{"formula": "calcium yttrium silver telluride (CaYAgTe3)", "sg": "Cmcm, orthorhombic", "xc": "PET-MAD-S 1.6 (machine-learned potential)", "cell volume per atom [Å^3/atom]": 29.7}
{"formula": "AlGaMgS2Te2", "sg": "P1, triclinic", "xc": "r2SCAN meta-GGA", "cell volume per atom [Å^3/atom]": 27.4}
{"formula": "chalcopyrite GaAgTe2", "xc": "r2SCAN meta-GGA", "cell volume per atom [Å^3/atom]": 30.6, "experiment": "volume 29.51 Å³/atom (diffraction)"}
{"formula": "indium gallium antimonide (InGa3Sb4)", "sg": "Pm, monoclinic", "xc": "r2SCAN+SOC", "cell volume per atom [Å^3/atom]": 30.4}